DFT results

SCAN run on MgO [Fm-3m] (remark: without LO-TO splitting) finished: highest phonon wavenumber at q = 0 (without LO–TO splitting) = 404 cm-1 [measured: highest zone-centre phonon = 396 cm⁻¹ (rocksalt, single crystal, 300 K, infrared spectroscopic ellipsometry)]
rev-vdW-DF2 run on Ba2CuTeO6 [C2/m] (remark: without LO-TO splitting) finished: highest phonon wavenumber at q = 0 (without LO–TO splitting) = 638 cm-1
SCAN run on rock-salt AgBr (remark: without LO-TO splitting) finished: highest phonon wavenumber at q = 0 (without LO–TO splitting) = 83 cm-1 [measured: highest zone-centre phonon = 85 cm⁻¹ (25 K, far-infrared reflection)]
RPBE run on spinel ZnCr2S4 [Fd-3m] (remark: without LO-TO splitting) finished: highest phonon wavenumber at q = 0 (without LO–TO splitting) = 356 cm-1
LDA run on NaCl-type BaO (remark: without LO-TO splitting) finished: highest phonon wavenumber at q = 0 (without LO–TO splitting) = 86 cm-1 [measured: highest zone-centre phonon = 146 cm⁻¹ (infrared TO mode)]
r²SCAN run on Rb2ZrF6 [P-3m1] (remark: without LO-TO splitting) finished: highest phonon wavenumber at q = 0 (without LO–TO splitting) = 577 cm-1
MS2 run on Be [P63/mmc] (remark: without LO-TO splitting) finished: highest phonon wavenumber at q = 0 (without LO–TO splitting) = 690 cm-1
OFR2 run on tetragonal Na3SbS4 [P-421c] (remark: without LO-TO splitting) finished: highest phonon wavenumber at q = 0 (without LO–TO splitting) = 384 cm-1
SCAN run on elpasolite Cs2AgBiBr6 (remark: without LO-TO splitting) finished: highest phonon wavenumber at q = 0 (without LO–TO splitting) = 174 cm-1 [measured: highest zone-centre phonon = 177.3 cm⁻¹ (single crystal, multi-wavelength Raman spectroscopy)]
optB88-vdW run on KEuGeS4 [P21] (remark: without LO-TO splitting) finished: highest phonon wavenumber at q = 0 (without LO–TO splitting) = 387 cm-1
BLYP run on rock-salt SrO (remark: without LO-TO splitting) finished: highest phonon wavenumber at q = 0 (without LO–TO splitting) = 184 cm-1 [measured: highest zone-centre phonon = 224.2 cm⁻¹ (TO mode)]
LDA run on B1 MnO (remark: without LO-TO splitting) finished: highest phonon wavenumber at q = 0 (without LO–TO splitting) = 300 cm-1 [measured: highest zone-centre phonon = 293.6 cm⁻¹ (rhombohedrally distorted rock salt, type-II antiferromagnetic, single crystal, 4.3 K, inelastic neutron scattering)]
HSEsol run on ErPO4 [I41/amd] (remark: without LO-TO splitting) finished: highest phonon wavenumber at q = 0 (without LO–TO splitting) = 1098 cm-1 [measured: highest zone-centre phonon = 1060 cm⁻¹ (single crystal, 295 K, polarised Raman scattering)]
BEEF-vdW run on cubic Co3O4 (remark: without LO-TO splitting) finished: highest phonon wavenumber at q = 0 (without LO–TO splitting) = 617 cm-1 [measured: highest zone-centre phonon = 691 cm⁻¹ (spinel, 312 K, A1g, Raman-active modes only)]
LDA run on Ti2InC [P63/mmc] (remark: without LO-TO splitting) finished: highest phonon wavenumber at q = 0 (without LO–TO splitting) = 665 cm-1
revTPSS run on hexagonal close-packed Mg (remark: without LO-TO splitting) finished: highest phonon wavenumber at q = 0 (without LO–TO splitting) = 252 cm-1 [measured: highest zone-centre phonon = 7.23 THz, or 241 cm⁻¹ (hcp, 290 K, Γ3+ mode, from force-constant fit to measured phonon data)]
PBE+D3 run on rock-salt RbF (remark: without LO-TO splitting) finished: highest phonon wavenumber at q = 0 (without LO–TO splitting) = 146 cm-1 [measured: highest zone-centre phonon = 156 cm⁻¹ (far-infrared reflection)]
r²SCAN run on rock-salt NbC [Fm-3m] (remark: without LO-TO splitting) finished: highest phonon wavenumber at q = 0 (without LO–TO splitting) = 511 cm-1 [measured: zone-centre TO phonon = 17 THz (zone-centre optical mode, TO and LO not distinguished)]
revPBE+D3 run on Ti3GeC2 [P63/mmc] (remark: without LO-TO splitting) finished: highest phonon wavenumber at q = 0 (without LO–TO splitting) = 699 cm-1 [measured: highest zone-centre phonon = 664 cm⁻¹ (highest Raman-active mode, A1g, Raman spectroscopy)]
revPBE+D3 run on normal spinel MgAl2O4 (remark: without LO-TO splitting) finished: highest phonon wavenumber at q = 0 (without LO–TO splitting) = 758 cm-1 [measured: highest zone-centre phonon = 768 cm⁻¹ (cubic spinel, single crystal, confocal Raman)]
HSE06+D3 run on PtSe2 [P-3m1] (remark: without LO-TO splitting) finished: highest phonon wavenumber at q = 0 (without LO–TO splitting) = 241 cm-1
GGA-PBEsol run on wittichenite (BiCu3S3) (remark: it relaxed far from the starting structure; without LO-TO splitting) finished: highest phonon wavenumber at q = 0 (without LO–TO splitting) = 355 cm-1 [measured: BiCu3S3 (P212121): highest zone-centre phonon = 331 cm⁻¹ (film, Raman)]
optB88-vdW run on fluorite EuF2 (remark: without LO-TO splitting) finished: highest phonon wavenumber at q = 0 (without LO–TO splitting) = 281 cm-1
revPBE+D3 run on cubic CdF2 (remark: without LO-TO splitting) finished: highest phonon wavenumber at q = 0 (without LO–TO splitting) = 292 cm-1 [measured: highest zone-centre phonon = 315 cm⁻¹ (300 K, Raman scattering)]